| Compound | Space group | Case | Method | Remark | Result | experiment |
|---|---|---|---|---|---|---|
| trigonal ordered W0.375Mo0.625N | P3m1 | at 6 GPa | DFT-PBEsol | - | electronic density of states near the Fermi level (within about 0.4 eV) 0.366 states/eV per atom | - |
| cubic V4InAuSe8 | F-43m | - | DFT-PBEsol | - | electronic density of states near the Fermi level (within about 0.4 eV) 0.563 states/eV per atom; near-E_F spin polarization 82.97 %; maximum local spin moment 1.720 μ_B | - |
| CuZnO2 | R3m | - | revPBE | - | electronic density of states near the Fermi level (within about 0.4 eV) 0.698 states/eV per atom; configurational energy (P-4m2 ordering taken as zero) -15.27 meV per atom | - |
| rhombohedral SnMn3N | R-3m | +0.8% biaxial strain in the (0001) plane | DFT-r2SCAN | - | electronic density of states near the Fermi level (within about 0.4 eV) 0.412 states/eV per atom; maximum local spin moment 2.941 μ_B | unstrained SnMn3N (Pm-3m): ordered moment = 2.5 μB (powder, for Mn, 250 K, neutron diffraction) |
| tetragonal Nb2Ta3Hf2C7 | I4mm | -2% biaxial strain in the (001) plane | DFT-PBEsol | - | electronic density of states near the Fermi level (within about 0.4 eV) 0.280 states/eV per atom; energy relative to the unstrained structure 23.80 meV per atom; mean biaxial stress (tension positive) -17.66 GPa | - |
| trigonal NbTaVC3 | P3m1 | - | rSCAN | - | electronic density of states near the Fermi level (within about 0.4 eV) 0.422 states/eV per atom | - |
| trigonal MoW2VS8 | P3m1 | at 1.5 GPa | DFT-PBE | - | electronic density of states near the Fermi level (within about 0.4 eV) 0.157 states/eV per atom; near-E_F spin polarization -21.01 %; maximum local spin moment 0.799 μ_B | - |
| W5MoN6 | P-6m2 | - | DFT-PBEsol | - | electronic density of states near the Fermi level (within about 0.4 eV) 0.533 states/eV per atom | - |
| hexagonal ordered Ta0.5Nb0.5C | P-6 | +0.75% uniaxial strain along [0001] | DFT-PBEsol | - | electronic density of states near the Fermi level (within about 0.4 eV) 0.571 states/eV per atom | - |
| trigonal GaB5N4As2 | P3m1 | at 2 GPa | DFT (LDA) | doubtful | electronic density of states near the Fermi level (within about 0.4 eV) 0.106 states/eV per atom | - |
| hexagonal VMo3S8 | P-6m2 | - | DFT-PBE | - | electronic density of states near the Fermi level (within about 0.4 eV) 0.161 states/eV per atom; near-E_F spin polarization -19.57 %; maximum local spin moment 0.602 μ_B | - |
| cubic GdB12 | Fm-3m | +2% uniaxial strain along [110] | DFT-PBEsol | - | electronic density of states near the Fermi level (within about 0.4 eV) 0.089 states/eV per atom; near-E_F spin polarization -18.15 %; maximum local spin moment 6.720 μ_B; energy relative to the unstrained structure 4.626 meV per atom; axial stress under uniaxial loading (tensile positive) 9.263 GPa | - |